Calculated properties

PBE0, of the electrons alone, at long wavelengths predicts that Na3Sr2SbO6 (C2/m) has an optical birefringence of 0.104 and a refraction index of 1.721.

HSE06, of the electrons alone, at long wavelengths gives calcite LuBO3 (R-3c) an optical birefringence of 0.075 and a refraction index of 1.761.

HSEsol, of the electrons alone, at long wavelengths gives chalcopyrite AgAlTe2 an optical birefringence of 0.026 and a refraction index of 2.703.

HSEsol, of the electrons alone, at long wavelengths gives Mg4CdTe5 (I-4) an optical birefringence of 0.000 and a refraction index of 2.321.

B3LYP, of the electrons alone, at long wavelengths predicts that CuMg2GaS4 (I-42m) has an optical birefringence of 0.066 and a refraction index of 2.183.

HSE06, of the electrons alone, at long wavelengths predicts that SrZnO2 (Pmc2_1) has an optical birefringence of 0.060 and a refraction index of 1.877.

PBE0, of the electrons alone, at long wavelengths predicts that polar orthorhombic HfO2 (Pca2_1) has an optical birefringence of 0.046 and a refraction index of 2.097. In experiments on HfO2 (phase not stated), the refractive index is 1.95 (infrared).

r2SCAN, of the electrons alone, at long wavelengths gives chalcopyrite AgGaTe2 an optical birefringence of 0.025 and a refraction index of 3.150. Measurements on it find a size of the birefringence of 0.038 (at 1300 nm) and a refractive index of 3.3 (chalcopyrite).

r2SCANh, of the electrons alone, at long wavelengths gives Ba3SeO6 (R-3) an optical birefringence of 0.011 and a refraction index of 1.945.

HSE06, on the structure from r2SCAN+U, of the electrons alone, at long wavelengths predicts that Ca5CuO6 (C2/m) has an optical birefringence of 0.041 and a refraction index of 1.923.

PBE0, of the electrons alone, at long wavelengths predicts that LuGaO3 (P6_3cm) has an optical birefringence of 0.004 and a refraction index of 1.928.

HSE06, of the electrons alone, at long wavelengths gives YCu3Se3 (R-3) an optical birefringence of 0.141 and a refraction index of 2.870.